Computed values

Crystal	Symmetry	System	Functional	Atomic volume [Å³/atom]	expt.
Co$_{3}$Cu$_{5}$	No. 166	-	r²SCAN	11	-
Ta$_{2}$Fe$_{6}$C	No. 139	-	r²SCAN	13	-
AgGa4P3Se2	R3m	-	r²SCAN+rVV10	22	-
SrFeSi	No. 187	-	r²SCAN	24	-
SrY$_{2}$BeO$_{5}$	No. 62	NM calculation	r²SCAN	12	-
iron(III) tantalate (FeTaO$_{4}$)	No. 26	-	r²SCAN	12	-
CuFeNbO6	P42nm	-	r²SCAN+U	11	-
CaCoCrVSe6	Cm	-	r²SCAN	21	-
VMnFeGa	No. 216	-	r²SCAN	13	-
tungsten dinitride (WN$_{2}$)	No. 8	-	r²SCAN	12	WN2 (R-3m): volume 13.18 Å³/atom (diffraction)
MgGaAt5	C2/m	-	r²SCAN+rVV10	40	-
Hf$_{4}$S$_{5}$	No. 8	-	r²SCAN+rVV10	18	-
MgNb$_{2}$N$_{4}$	No. 63	-	r²SCAN	11	-
SrAlSbO4	P21/c	-	r²SCAN	15	-
SrMnSiO5	P63/mmc	-	r²SCAN+U	11	-
GdAsO$_{3}$	No. 194	-	r²SCAN	14	-
Rb$_{7}$Mn$_{2}$I$_{11}$	No. 7	-	r²SCAN+U+rVV10	46	-
AlV$_{3}$N$_{4}$	No. 194	-	r²SCAN	8	-
Ba$_{2}$Sm$_{2}$Mn$_{4}$O$_{11}$	No. 72	-	r²SCAN	12	-
NiScAlS$_{4}$	No. 74	-	r²SCAN+rVV10	19	-
Sr$_{3}$Ni$_{8}$B$_{8}$	No. 12	-	r²SCAN	16	-
Fe$_{6}$NiRh$_{4}$Ga	No. 119	-	r²SCAN	13	-
CoRuO$_{2}$(BO$_{3}$)	No. 9	-	r²SCAN+U	10	-
In$_{2}$Ge$_{2}$Te$_{5}$	No. 1	-	r²SCAN+rVV10	32	-
Mg3SbN	P-3m1	-	r²SCAN	17	-
RuInAs$_{2}$	No. 65	-	r²SCAN+rVV10	19	-
Li3FeN2	Ibam	-	r²SCAN	9	-
Cr$_{2}$Cd$_{2}$C	No. 164	-	r²SCAN	15	-
GeTeSe$_{4}$	No. 8	-	r²SCAN+rVV10	29	-
Ba3Sb2P4	P4/mmm	-	r²SCAN	34	-
BaY$_{2}$WTe$_{6}$	No. 11	-	r²SCAN	37	-
CuBi	No. 51	-	optB86b-vdW	22	-